Co$_{3}$Ni (Pm$\bar{3}$m, #221) / r²SCAN+rVV10 / net magnetic moment 1.56 μB/atom
Tl$_{2}$TeS$_{3}$ (Pnma, #62) / HSE06 hybrid DFT / calculated least direct gap 1.91 eV; vs measured: smallest direct gap = 1.61 eV (UV/Vis/NIR absorption)
Mg$_{3}$MoN$_{4}$ (Pmn2$_{1}$, #31) / HSE06 hybrid DFT / calculated band gap 4.26 eV
KAl2(PO4)2F·4H2O (Pba2) / the RPA on the volume (on r²SCAN's orbitals) / volume by the RPA 9.69 Å³ per atom; vs measured: volume = 9.66 Å³/atom (diffraction)